Compound  Space group  Functional  Density of states within about 0.2 eV of the Fermi level [states/eV per atom]  Spin polarisation near the Fermi level [%]  Largest spin moment on one atom [μB]  measured
Ni$_3$Fe  No. 59  BLYP  0.904  -63.35  2.756  Ni3Fe (Pm-3m): ordered moment = 2.75 μB (for Fe, neutron diffraction)